Simulation summary

AM05 predicts that MgCd4Se5 (space group R3m) has a computed band gap of 0.9 eV.
PET-OMat-S+D3(BJ) (machine-learned potential) gives tetragonal RbKLi₂Te₂ (space group P4mm) a V/N of 30 Å³ per atom.
Measurements on unstrained CoNi3 (Fm-3m) find an ordered moment of 1.9 μB (for Co, neutron diffraction). PBEsol predicts that CoNi3 (space group R-3m) (+0.8% biaxial strain in the (0001) plane) has a density of states within about 0.2 eV of the Fermi energy of 1.251 states/eV per atom, an average Fermi velocity of 2.907 10⁵ m/s, a degree of spin polarisation around EF of -73.38 %, a largest on-site spin moment of 1.719 Bohr magnetons, a total energy per atom referenced to zero strain of 2.138 meV/atom and an avg. in-plane stress (+ = tension) of 3.942 GPa.
As measured, unstrained Ti (P63/mmc) has a volume of 17.66 Å³/atom (diffraction). r2SCAN gives hcp Ti (biaxial ε∥ = +1%, (10-10) plane) a V/N of 18 Å³ per atom.